Formula & Symmetry & measured & Functional & Volume per atom [Å³ per atom] \\
\hline
B3 AgBr & - & AgBr (Fm-3m): volume = 24.04 Å³/atom (diffraction) & PET-MAD-S 1.6+D3(BJ) (machine-learned potential) & 30 \\
In2AlGaP2As2 & Fmm2 & - & r2SCAN meta-GGA & 24 \\